* MgY2F8 (C2/m, No. 12), under uniaxial strain of +3% in the [010] direction: revPBE0 calculated smallest direct gap 10.44 eV
* half-Heusler TiPtGe, pressure: 12 GPa: r2SCAN-L calculated smallest direct gap 1.949 eV
* monoclinic As2Se3 (P2_1/c, No. 14): HSE06+D3(BJ) calculated smallest direct gap 2.336 eV; vs measured: As2Se3 (phase not stated): smallest direct gap = 2.2 eV (single crystal, optical absorption and photoconduction)
* ordered Cd0.2Mg0.8O (I-4m2, No. 119), sheared by +4.5% between the [001] and [100] axes: GGA-PBEsol calculated smallest direct gap 1.797 eV
* Cd2HgSeTe2 (P3m1): HSE12 calculated smallest direct gap 0.951 eV
* GaAl2N3 (Imm2, No. 44), pressure: 3 GPa: BEEF-vdW calculated smallest direct gap 3.294 eV; vs measured: GaAl2N3 (alloy, P63mc): band gap = 4.87 eV (film, optical transmittance and reflectance)
* Ba2HgO3 (R-3m, No. 166): r²SCAN calculated smallest direct gap 2.639 eV
* RaS2 (C2/c, No. 15), +1.6% (001) biaxial strain, out-of-plane dimension fixed: HSE calculated smallest direct gap 2.907 eV, strain energy per atom 3.584 meV per atom, average in-plane stress (tensile positive) 1.085 GPa
* SrAl2O4 (C2, No. 5): LDA calculated smallest direct gap 4.246 eV; vs measured: SrAl2O4 (P21): optical gap = 6.5 eV (onset of fundamental absorption in VUV spectra)
* 2-MnP4, biaxial ε∥ = -1%, (010) plane: mBJ calculated smallest direct gap 0.967 eV; vs measured: unstrained MnP4 (monoclinic 8-layer (8L), C2/c): band gap = 0.28 eV (single crystal, thermal gap, twice the resistivity activation energy, resistivity vs temperature)
* Ca3P2O8 (C2/m, No. 12): HSE calculated smallest direct gap 7.491 eV
* GaO (Immm), at 8 GPa: GW (G0W0 from HSE06) calculated smallest direct gap 4.611 eV
* MgCN2 (R-3m): HSE calculated smallest direct gap 5.905 eV
* BaNb2O6 (C2/m), -2.4% uniaxial strain along [001], other dimensions held: GW (G0W0 from r2SCAN) calculated smallest direct gap 5.546 eV; vs measured: unstrained BaNb2O6 (C2221): band gap = 3.77 eV (powder, diffuse reflectance)
* Cs2Na2TiTe4 (C222, No. 21): HSE calculated smallest direct gap 2.211 eV, directionally averaged hole effective mass (harmonic mean) 0.915 m₀
* InGa3Al3P7 (R3m, No. 160): HSEsol calculated smallest direct gap 1.990 eV
* YScAl2N4 (R3m, No. 160), biaxial ε∥ = -1.6%, (10-10) plane: r2SCAN-L calculated smallest direct gap 1.436 eV
* Mg2ZnP2 (P3m1, No. 156): GGA-PBEsol calculated smallest direct gap 1.313 eV
* KTlTeSe4 (Cm, No. 8), biaxial ε∥ = +1.6%, (001) plane: HLE16 calculated smallest direct gap 1.365 eV
* LaIn2O4I (P4/mmm): B3LYP+SOC calculated smallest direct gap 0.777 eV
* half-Heusler TiIrAs, +1% (001) biaxial strain, out-of-plane dimension fixed: GGA-PBEsol calculated smallest direct gap 0.688 eV
* WSSe (R3m), +0.5% biaxial strain in the (0001) plane: rev-vdW-DF2 calculated smallest direct gap 1.681 eV; vs measured: WSSe (alloy, P63/mmc): optical gap = 1.77 eV (1 layer, micro-photoluminescence peak)
* ZrGeO4 (Cmmm, No. 65): GGA-PBEsol calculated smallest direct gap 1.361 eV
* PbS2 (Pnnm, No. 58): vdW-DF-C09 calculated smallest direct gap 0.916 eV